Calculated properties

With PBEsol, we obtain for TiW [Cmmm] (+2% biaxial strain in the (001) plane, other dimensions held) a density of states within about 0.2 eV of the Fermi energy of 1.373 states/eV per atom, an average Fermi velocity of 4.035 10⁵ m/s, a strain energy E_s of 18.21 meV/atom and an average in-plane normal stress (+ tensile, − compressive) of 8.921 GPa. As measured, CrSi2 (P6422) has a = 4.422 Å and a density of 4910 kg/m³ (C40). With PBE, we obtain for CrSi2 [P6422] a lattice parameter along the a axis of 4.405 Å, a cell length c of 6.361 Å, a theoretical density of 5.042 g/cm³, a mean nearest-neighbour (NN) spacing of 2.471 Å and a shortest Cr–X distance (X any atom) of 2.473 Å. Calculations on LiCuClBr [R3m] with PBE yield a ΔH_f of -1.1 eV atom⁻¹. Experiment gives CO2 (alpha-CO2 (cubic), Pa-3) a highest zone-centre phonon of 2344 cm⁻¹ (film, 65 K, infrared transmission spectroscopy). With PBEsol, we obtain for CO2 [P6222] (remark: without LO-TO splitting) a highest Γ-point phonon frequency of 1241 cm-1. With LDA, we obtain for quartz (SiO2) [P3121] (+2.25% biaxial strain in the (0001) plane) a strain energy E_s of 3.156 meV/atom and an average in-plane normal stress (+ tensile, − compressive) of 1.838 GPa. Calculations on Zr2NiZnGe2 [Immm] (-2.4% biaxial strain in the (010) plane, other dimensions held) with PBEsol yield a mean nearest-neighbour (NN) spacing of 2.552 Å, a shortest Ni nearest-neighbour distance of 2.459 Å and a longest Ni–X distance (X = first-shell neighbor) of 2.946 Å. Calculations on SnAl2 [P6222] with PBEsol yield a ΔH_f of 0.1 eV atom⁻¹. In the lab, unstrained MnSe (P63mc) shows a volume of 24.70 Å³/atom (diffraction). With PBE, we obtain for MnSe [R-3m] (+1% biaxial strain in the (0001) plane) a cell volume per atom of 20 A^3/atom. Calculations on Li4ZrS3O [Cmc21] (-0.8% uniaxial strain along [100]) with PBE yield a lattice parameter along the a axis of 9.697 Å, a unit cell dimension b of 8.824 Å, a cell length c of 7.432 Å, a theoretical density of 2.414 g/cm³, a mean nearest-neighbour (NN) spacing of 2.158 Å and a shortest O nearest-neighbour distance of 1.971 Å. Calculations on LiW2O4 [Fd-3m] with PET-OMAD-S (machine-learned potential) yield a cell volume per atom of 10 A^3/atom. With vdW-DF2, we obtain for WMoO4 [P-6m2] a harmonic average of the effective mass of holes over crystal directions of 0.553 m_0. Calculations on Mg2ZnO3 [P-3m1] (+0.5% biaxial strain in the (11-20) plane) with SCAN yield a harmonic average of the effective mass of holes over crystal directions of 1.114 m_0. With WC, we obtain for Li4CuAsF3 [P6/mmm] (at 1.5 GPa) a density of states within about 0.2 eV of the Fermi energy of 0.442 states/eV per atom. Calculations on KBiSn2O6 [Amm2] with r2SCAN+rVV10 yield a harmonic average of the effective mass of holes over crystal directions of 1.614 m_0. As measured, Cd0.5Zn0.5S0.5Se0.5 (wurtzite, P63mc) has a band gap of 2.43 eV (film, 300 K, optical transmission). Calculations on CdZnSSe [Pmm2] with HSEsol yield a calculated energy band gap of 1.8 eV. In experiments on unstrained Y2O3 (Ia-3), the static permittivity is 15 (approximate value). Calculations on Y2O3 [R-3c] (+0.75% biaxial strain in the (0001) plane) with PBE yield a static ε_r of 17. As measured, FeCr2S4 (Fd-3m) has a = 9.995 Å (spinel) and a density of 3.866 g/cm³ (daubréelite, X-ray density). With r2SCAN, we obtain for spinel FeCr2S4 [Fd-3m] a lattice parameter along the a axis of 9.957 Å, a theoretical density of 3.877 g/cm³ and a mean nearest-neighbour (NN) spacing of 2.331 Å. Calculations on CsBa2AsBr2 [P-6m2] (+0.75% biaxial strain in the (0001) plane) with PBE yield a minimum optical phonon frequency ω_min at the Γ point (imaginary modes negative) of 27.45 cm-1. Calculations on Zn2SSe [P-4m2] with MACE-MPA-0 (machine-learned potential) yield a bulk modulus of 62 GPa. With AM05, we obtain for HfWO5 [C2] an electron effective mass of 2.09 m_0. Calculations on LuLaIr6B4 [P6/mmm] with PBEsol (remark: doubtful: it includes the strain energy of another functional's geometry) yield a ΔH_f of -0.6 eV atom⁻¹. In experiments on SrCd2Sb2 (P-3m1), the volume is 30.04 Å³/atom (diffraction). With SevenNet-l3i5 (machine-learned potential), we obtain for SrCd2Sb2 [P-3m1] a cell volume per atom of 32 A^3/atom. With PBE, we obtain for Ga4Al2N5P [P3m1] (+1.2% biaxial strain in the (0001) plane) an ε_⊥ (normal to the (0001) plane) of -0.613 %. With MACE-MPA-0 (machine-learned potential), we obtain for Na2PtH6 [Fm-3m] a longitudinal acoustic velocity (polycrystalline average) of 3.823 km/s, a shear sound speed (polycrystalline) of 2.169 km/s and a Debye characteristic temperature from elastic data of 322.3 K. Measurements on unstrained AlSb (F-43m) find a band gap of 1.65 eV (indirect). With GW (G0W0 from PBE), we obtain for AlSb (+1.6% biaxial strain in the (001) plane, other dimensions held) a calculated energy band gap of 1.7 eV. Calculations on RuOS [Pmn21] with PBEsol (remark: without LO-TO splitting) yield a highest Γ-point phonon frequency of 581 cm-1. Calculations on Pt3PdSi4 [Pm] with RPBE+SOC yield a calculated energy band gap of 0.0 eV. With PBE, we obtain for CuNiSn2 [P-3m1] a theoretical density of 8.132 g/cm³, a mean nearest-neighbour (NN) spacing of 2.600 Å, a lattice parameter along the a axis of 4.065 Å, a cell length c of 5.133 Å and a mean bond length between the Cu site and its 8 nearest neighbours of 2.679 Å. Calculations on Sn5S3Se7 [P3m1] (+1.5% biaxial strain in the (0001) plane) with rev-vdW-DF2 yield a calculated energy band gap of 0.4 eV. With MACE-MPA-0+D3(BJ) (machine-learned potential), we obtain for Yb2SO [P4/mmm] (+1% biaxial strain in the (001) plane) a cell volume per atom of 18 A^3/atom. Calculations on Ga4P3Sb [Amm2] with GFN1-xTB (tight binding) yield a minimum optical phonon frequency ω_min at the Γ point (imaginary modes negative) of 36.80 cm-1. Calculations on GeSi2O6 [C2] (+2% biaxial strain in the (001) plane) with PBE+D3(BJ) yield a cell volume per atom of 13 A^3/atom.